As3 Ga2 In4 P3 (space group Cm) was studied in PBEsol, where its E_f equals -0.23 eV per atom.
zinc-blende AlAs (space group F-43m) (at 6 GPa) was studied in GW (G₀W₀@LDA), where its calculated direct band gap equals 2.992 eV. Experiment gives AlAs (F-43m) at ambient pressure a smallest direct gap of 3.02 eV (300 K).
Within LDA (VWN), Al1 Ge1 H1 Pb1 (space group P3m1) (+1.5% uniaxial strain along [0001]) is found to have a calculated VBM–CBM gap of 0.00 eV.
Within PBE, LaY3Al8 (space group I-42d) is found to have a calculated VBM–CBM gap of 0.00 eV.
Within SevenNet-0 (machine-learned potential), Al1 In5 P6 (space group Cm) is found to have a minimum optical phonon frequency ω_min at the Γ point (imaginary modes negative) of 61.89 cm^-1.
Cd3 O6 Te1 (space group P2_1/c) (-3% biaxial strain in the (010) plane) was studied in PBEsol, where its maximum distance from O to its first-shell neighbors equals 1.951 Å and its lattice strain Δd/d0 of the (010) planes equals 2.913 %.
Within PBEsol, Ge9 Si7 (space group Pm) (-2.4% biaxial strain in the (100) plane) is found to have an a-axis length of 6.896 Å, a cell length b of 3.843 Å, a lattice constant c of 12.59 Å, a ρ of 4.231 g/cm³, a mean nearest-neighbour distance of 2.360 Å and a minimum first-shell distance around Si of 2.313 Å.
Br4 Mg1 Sr1 (space group R-3m) was studied in LDA, where its calculated VBM–CBM gap equals 2.34 eV.
A sheet of Zr2Mo2Te3Se5 was studied in PW91 (remark: doubtful: it includes the strain energy of another functional's geometry), where its E_f equals -0.66 eV per atom.
O6 Sn5 (space group P2_1/c) (+3.6% uniaxial strain along [001]) was studied in PBE0, where its calculated direct band gap equals 3.205 eV.
Within PBEsol, Ge3 O8 Si1 (space group C2) is found to have a conduction-band effective mass of 0.51 m₀.
Ge1 N8 Si5 (space group I-4) was studied in PBE, where its cell volume per atom equals 10.0 Å^3/atom.
Within PBEsol, GaAlNP (space group Cm) (-2% biaxial strain in the (010) plane) is found to have an a-axis length of 12.55 Å, a cell length b of 3.535 Å, a lattice constant c of 5.918 Å, a ρ of 4.037 g/cm³, a mean nearest-neighbour distance of 2.037 Å and a minimum first-shell distance around Ga of 1.967 Å.
Within PBE+D3(BJ), Au1 Cl6 Cs2 Na1 (space group I4/mmm) (+2.4% biaxial strain in the (110) plane) (remark: doubtful) is found to have a mh* (harmonic average over directions) of 2.177 m₀.
Al1 Co1 Cu1 Zn1 (space group P4mm) (at 8 GPa) was studied in MACE-MPA-0 (machine-learned potential), where its cell volume per atom equals 11.7 Å^3/atom.
Within revPBE, an isolated sheet of Mo1 S4 W1 (+2% uniaxial strain along a shortest lattice vector) is found to have an E_vac − E_CBM of 4.04 eV.
Hf1 N3 V2 (space group P-3m1) was studied in PBEsol, where its mean nearest-neighbour distance equals 2.095 Å, its a-axis length equals 3.013 Å, its lattice constant c equals 7.202 Å and its average distance from the V site to its 6 nearest neighbors equals 2.078 Å.
Within PBEsol, As2 Ga3 N1 (space group P3m1) is found to have a ρ of 5.503 g/cm³, a mean nearest-neighbour distance of 2.202 Å, an a-axis length of 3.746 Å, a lattice constant c of 9.264 Å and an average distance from the N site to its 4 nearest neighbors of 2.149 Å.
Within PBE+D3(BJ), P1 Se3 Ti1 (space group R-3) is found to have an a-axis length of 6.254 Å, a lattice constant c of 18.72 Å, a ρ of 4.961 g/cm³ and a mean nearest-neighbour distance of 2.329 Å.
Al4 Ga1 P5 (space group Imm2) was studied in LDA (remark: doubtful), where its conduction-band effective mass equals 0.32 m₀.
Within PBEsol, Co2 Ni2 Pd1 (space group R-3m) (at 5 GPa) is found to have an a-axis length of 2.523 Å, a lattice constant c of 30.45 Å, a ρ of 10.14 g/cm³, a mean nearest-neighbour distance of 2.432 Å, a minimum first-shell distance around Ni of 2.409 Å and a maximum distance from Ni to its first-shell neighbors of 2.523 Å.
Al1 B4 N3 P2 (space group Cm) was studied in PBE, where its electronic density of states near the Fermi level (within about 0.2 eV) equals 0.152 states/eV per atom.
Within PBEsol, Ag1 Cd1 O4 P1 (space group Cmcm) (-1% biaxial strain in the (001) plane) is found to have a conduction-band effective mass of 0.35 m₀.
Within LAK, alpha-MoB2 (space group P6/mmm) is found to have an electronic density of states near the Fermi level (within about 0.2 eV) of 0.490 states/eV per atom and a mean magnitude of the group velocity on the Fermi surface of 6.595 10⁵ m/s.
MgSnZn2O4 (space group Cm) (+4.5% uniaxial strain along [001], other dimensions held) was studied in HSE06@PBE, where its calculated VBM–CBM gap equals 1.86 eV.
Ca1 H2 (space group Fm-3m) (at 3 GPa) was studied in PET-OMat-S+D3(BJ) (machine-learned potential), where its cell volume per atom equals 12.1 Å^3/atom. When Ca1 H2 (Pnma) at ambient pressure is measured, the volume is 12.23 Å³/atom (293 K, diffraction).
Al6 In1 (space group C2/m) was studied in PET-OMat-S (machine-learned potential), where its VRH shear modulus G equals 14.32 GPa and its E_VRH equals 39.66 GPa.
Within HSE06, O5 Ta1 V1 (space group P2_1/m) is found to have a calculated VBM–CBM gap of 2.94 eV.
Within rev-vdW-DF2, O3 Sc2 (space group R-3c) (-3% uniaxial strain along [1-100], other dimensions held) is found to have an E_strained − E_unstrained of 11.07 meV per atom and a tension-positive uniaxial stress of -10.29 GPa.
AgIn (space group R-3m) was studied in r2SCAN+rVV10, where its electronic density of states near the Fermi level (within about 0.2 eV) equals 0.353 states/eV per atom and its mean magnitude of the group velocity on the Fermi surface equals 12.04 10⁵ m/s.
Within rev-vdW-DF2, K (space group Im-3m) is found to have an elastic tensor component C44 of 2.71 GPa and a ν_VRH of 0.367. In experiments on K (Im-3m), the C44 is 1.88 GPa (bcc, single crystal, 295 K, adiabatic) and the Poisson's ratio is 0.35 (bcc, polycrystal, derived from measured elastic moduli).
ThMnSe3 (space group Cmcm) was studied in HSE06 (remark: not the ground state), where its net spin moment equals 1.00 μB/atom.